[GGA-PBE] ordered PtPdGe₀.₅Si₁.₅ [Pm, #6], applied [100]–[010] shear of +4.5%: density of states within about 0.2 eV of the Fermi energy = 0.261 states/eV per atom
[WC] γ′-tetracobalt nitride: density of states within about 0.2 eV of the Fermi energy = 1.329 states/eV per atom, spin polarization near EF = -77.00 %, largest local spin magnetic moment μ_spin = 1.874 μ_B [observed: Co4N (Pm-3m): ordered moment = 1.75 μB (film, for Co, 17 K, polarised neutron reflectivity at 0.5 T)]
[DFT-LDA] WIrO6 [P4/mmm], -0.5% biaxial strain in the (100) plane: density of states within about 0.2 eV of the Fermi energy = 0.394 states/eV per atom
[GGA-PBE] Pd2Si [Fm-3m], +1.5% biaxial strain in the (001) plane, other dimensions held: density of states within about 0.2 eV of the Fermi energy = 0.586 states/eV per atom, Fermi velocity averaged over the Fermi surface = 5.655 10⁵ m/s, strain-induced change in total energy = 5.864 meV atom⁻¹, mean in-plane normal stress in the tension-positive convention = 4.078 GPa
[r²SCAN] C3 Si2 Ta1 [I4̄m2, #119]: density of states within about 0.2 eV of the Fermi energy = 0.359 states/eV per atom
[RPBE] Ag2 Ni1 O2 [R3̄m, #166]: density of states within about 0.2 eV of the Fermi energy = 0.494 states/eV per atom, spin polarization near EF = 71.62 %, largest local spin magnetic moment μ_spin = 0.601 μ_B
[GGA-PBEsol] Br6 Os1 Rb2 [Fm3̄m, #225]: density of states within about 0.2 eV of the Fermi energy = 0.551 states/eV per atom, spin polarization near EF = -98.25 %, largest local spin magnetic moment μ_spin = 1.161 μ_B
[r²SCAN] Ta1 W1 [Cmmm, #65]: density of states within about 0.2 eV of the Fermi energy = 0.709 states/eV per atom, Fermi velocity averaged over the Fermi surface = 6.629 10⁵ m/s